Simulation summary

Crystal & Space group & Case & Functional & Remark & Result & measured \\
\hline
C₅H₁₀N₂Te₂ & C2/c & - & DFT (LDA) & doubtful & effective mass of electrons 2.38 m_e & - \\
AuSc₂Tl & P4/mmm & - & optB88-vdW & - & bulk modulus B0 83 GPa & - \\
Co₂Fe₇ & P3̄m1 & +1.5% biaxial strain in the (0001) plane & DFT (LDA) & - & total magnetic moment per atom 2.21 μB per atom & - \\
ordered Cs₂SnCl₂I₀.₅Br₁.₅ & Amm2 & - & DD-RSH-CAM & doubtful & refractive index n (λ = 193 nm) 1.858; k (193 nm) 0.676 & - \\
Ga5Al3PSb7 & Pmm2 & - & hybrid DFT (HSE06) & - & calculated band gap 0.93 eV & - \\
TaTi₂W₆ & C2/m & - & HSE12 & - & average DOS within approximately ±0.2 eV of the Fermi level 0.608 states/eV per atom & - \\
L12 GeNi₃ & Pm3̄m & - & DFT (LDA) & - & average volume per atom 10.6 Å^3/atom & - \\
CCa₂O₄ & Pnma & on the lattice of Ca2SiO4 & hybrid DFT (HSE06) & - & calculated Eg^dir 5.029 eV & - \\
Hf2SnSe6 & P-31m & - & BEEF-vdW & - & average volume per atom 28.6 Å^3/atom & - \\
InN₂Y₃ & P6₃/mmc & at 16 GPa & PET-MAD-S 1.6 (machine-learned potential) & - & average volume per atom 16.7 Å^3/atom & - \\
Fe3PtNi4 & Pmmm & -0.5% uniaxial strain along [100] & EAM (force field) & - & average volume per atom 11.3 Å^3/atom & - \\
VO₂ (vanadium dioxide) & Pa3̄ & - & DFT (LDA) & - & total magnetic moment per atom 0.33 μB per atom & - \\
PbSrInSbO6 & F-43m & - & MS2 & - & effective mass of electrons 0.25 m_e & - \\
Co₂Cu₃NiRu & Amm2 & - & DFT-PBEsol & - & total magnetic moment per atom 0.21 μB per atom & - \\
Au₂MgSe₄Si & I4̄2m & - & hybrid DFT (HSE06) & - & calculated band gap 0.86 eV & - \\
BiO₅Sr₂Tl & Immm & - & LAK & - & hole effective mass mh* harmonically averaged over directions 1.179 m_e & - \\
CaMgO₂ (calcium magnesium oxide) & Pmmn & - & r2SCAN+SOC & doubtful & effective mass of electrons 0.93 m_e & - \\
ordered Hf₀.₅Ti₀.₅Cr₂ & Pmma & -3% uniaxial strain along [100] & r2SCAN+rVV10 & - & calculated band gap 0.00 eV & - \\
Pt₃ReSi₄Y₂ & P4̄m2 & - & DFT-PBEsol & - & C33 255.5 GPa; C44 64.85 GPa; Poisson's ratio (Hill) 0.327; longitudinal sound speed in the polycrystalline material 5.070 km/s; transverse acoustic velocity vT in polycrystalline form 2.572 km/s; Debye temperature from elastic constants 334.8 K & - \\
Co6NiTa2Si2 & P3m1 & - & DFT (r2SCAN) & - & heat of formation -0.11 eV per atom & - \\
FeV₂ & I4/mmm & on the lattice of V2Ru & PET-OMat-S (machine-learned potential) & - & C44 63.64 GPa; Poisson's ratio (Hill) 0.344; longitudinal sound speed in the polycrystalline material 6.284 km/s; transverse acoustic velocity vT in polycrystalline form 3.064 km/s; Debye temperature from elastic constants 431.3 K & - \\
Zn2Al2SiGeO8F2 & C2 & - & DFT (r2SCAN) & - & calculated Eg^dir 4.031 eV & - \\
Ba₂MnO₃ & P3̄m1 & - & LDA+U & - & calculated band gap 1.46 eV & - \\
SrO (strontium oxide) & P6₃/mmc & - & hybrid DFT (HSE06) & - & absorption edge at α = 10 μm⁻¹ 5.252 eV; reflectivity R(λ = 589 nm) 8.993 %; refractive index n (λ = 589 nm) 1.857; k (589 nm) 0.000; refractive index n (λ = 193 nm) 2.248; k (193 nm) 0.350 & SrO (Fm-3m): refractive index 1.87 (at 589.3 nm, 293 K) \\
NpSi₃ & P4/mmm & - & hybrid DFT (HSE06) & - & total magnetic moment per atom 0.00 μB per atom & - \\
PbCdSe2 & P3m1 & at 2 GPa & CAM-B3LYP & - & calculated band gap 3.73 eV & - \\
CoInMn₂ & F4̄3m & - & DFT-PBEsol & doubtful & average volume per atom 13.3 Å^3/atom & - \\
LiAgAlInS4 & I-4 & - & DFT (r2SCAN) & - & effective mass of electrons 0.30 m_e & - \\
CoCu₃Pt₂ & Pmmm & +1.5% biaxial strain in the (001) plane, other dimensions held & DFT-PBEsol & - & ⟨dNN⟩ 2.572 angstrom; shortest Cu nearest-neighbour distance 2.507 angstrom; largest Cu–ligand distance in the first coordination shell 2.716 angstrom & - \\
alpha-YSF & P4/nmm & - & DFT (r2SCAN) & - & average volume per atom 16.2 Å^3/atom & YSF (P63/mmc): volume 19.88 Å³/atom (diffraction) \\
In2Al2BP5 & Cm & -2.4% biaxial strain in the (010) plane & GW (G₀W₀@r2SCAN) & - & calculated Eg^dir 1.507 eV & - \\
AlCTi₂ MAX phase & P6₃/mmc & -1% uniaxial strain along [0001] & hybrid DFT (HSE06) & - & average volume per atom 13.6 Å^3/atom & - \\